Computed values

Li2NiFeO4 (I-4m2) | MACE-MPA-0 (machine-learned potential) | lowest optical phonon frequency at Γ (imaginary shown as negative) 119.9 cm-1
monoclinic SnGe<sub>4</sub>Se<sub>5</sub> (Cm), -1% isotropic strain within the (001) plane | DFT (PBEsol) | atomic volume 22.6 Å^3/atom
GeSi5 (P3m1) | DFT (PBEsol) | density ρ 2.869 g/cc | mean nearest-neighbour (NN) spacing 2.361 angstrom | a-axis lattice constant 3.874 angstrom | c-axis length 9.487 angstrom | mean Ge-site bond distance (CN = 4) 2.391 angstrom
monoclinic HfSi<sub>5</sub>N<sub>8</sub> (Pm) | PET-OMAD-S+D3(BJ) (machine-learned potential) | atomic volume 11.3 Å^3/atom
orthorhombic WRe (Cmmm), under 16 GPa | DFT (PBE) | density ρ 20.64 g/cc | mean nearest-neighbour (NN) spacing 2.679 angstrom | shortest distance between tungsten and a neighbouring atom 2.679 angstrom
Bi2O2S (I4/mmm) | DFT-LDA | atomic volume 17.0 Å^3/atom
orthorhombic ScInAlN<sub>3</sub> (Imm2) | DFT-LDA | harmonic average of the effective mass of holes over crystal directions 0.496 mₑ
Ca2NiWO6 (P21/c) | DFT (r2SCAN) | maximum site-projected spin moment 1.690 Bohr magnetons [measured: ordered moment = 1.94 μB (for Ni, 10 K, neutron powder diffraction)]
trigonal Al<sub>3</sub>NP<sub>2</sub> (P3m1), +3% isotropic strain within the (0001) plane | SevenNet-l3i5+D3(BJ) (machine-learned potential) | lowest optical phonon frequency at Γ (imaginary shown as negative) 86.54 cm-1
InGaS<sub>2</sub>, isolated sheet, uniaxially strained in-plane by +1.5%, normal to a shortest lattice vector | MS2 (remark: doubtful) | ionisation energy 6.34 eV
tetragonal MgZnO<sub>2</sub> (P4/mmm), -4.5% [100] uniaxial strain | DFT (PBE) | E<sub>strain</sub> 16.18 meV per atom | uniaxial stress (tension positive) -12.01 GPa
monoclinic IrPt<sub>2</sub>PdSi<sub>4</sub> (Pm) | MACE-MPA-0 (machine-learned potential) (remark: without LO-TO splitting) | ω<sub>max</sub>(Γ) 375 cm-1
rock-salt zinc oxide, -1% [110] uniaxial strain | rigid-ion Morse (force field) | lowest optical phonon frequency at Γ (imaginary shown as negative) 318.4 cm-1
hexagonal InAlS<sub>3</sub> (P6<sub>3</sub>/mmc), -1% [11-20] uniaxial strain | SevenNet-l3i5 (machine-learned potential) | E<sub>strain</sub> 0.367 meV per atom | uniaxial stress (tension positive) -0.563 GPa
Ti<sub>2</sub>S<sub>3</sub>Se, isolated sheet, ε<sub>xx</sub> = +2%, other strain components zero, x ∥ shortest lattice vector | DFT (r2SCAN) | ionisation energy 6.63 eV
NaPbI3 (Pm-3m) | DFT (PBE) | harmonic average of the effective mass of holes over crystal directions 0.137 mₑ